{"compound": "Si2GeP4", "space_group": "P21/m", "method": "DFT (PBE)", "V/N [Å³ per atom]": 23}
{"compound": "MnGaSe2Br", "space_group": "P2/m", "method": "MACE-MPA-0 (machine-learned potential)", "remark": "not the ground state", "V/N [Å³ per atom]": 25}
{"compound": "In2GaSb3", "space_group": "I-4m2, #119", "method": "MACE-MPA-0 (machine-learned potential)", "V/N [Å³ per atom]": 34}
{"compound": "gamma-cuprous chloride", "method": "r2SCAN meta-GGA", "V/N [Å³ per atom]": 19, "experiment": "volume = 19.90 Å³/atom (diffraction)"}
{"compound": "Zr2Ni2GeSi3", "space_group": "Pm, #6", "method": "DFT (PBE)", "V/N [Å³ per atom]": 16}
{"compound": "lithium iron silicate", "space_group": "Amm2, #38", "method": "DFT (PBEsol)", "V/N [Å³ per atom]": 10, "experiment": "Li2FeSiO4 (Pmn21): volume = 10.44 Å³/atom (diffraction)"}
{"compound": "aluminum nitride", "system": "-1% (0001) biaxial strain", "method": "MEAM (force field)", "V/N [Å³ per atom]": 10, "experiment": "unstrained AlN (P63mc): volume = 10.43 Å³/atom (diffraction)"}
{"compound": "dicobalt silicide", "space_group": "P63/mmc, #194", "method": "DFT (PBEsol)", "V/N [Å³ per atom]": 10, "experiment": "Co2Si (Pnma): volume = 10.89 Å³/atom (diffraction)"}